Computed values

copper(II) selenite (CuSeO3) (P-1) (6 GPa) was studied in r2SCAN+D4 (remark: not the ground state), where its volume equals 12 Å³/atom. Experiment gives CuSeO3 (P21/c) at ambient pressure a volume of 13.36 Å³/atom (diffraction).
Within r2SCAN+D4, B2S2Te9 (C2) is found to have a volume of 29 Å³/atom.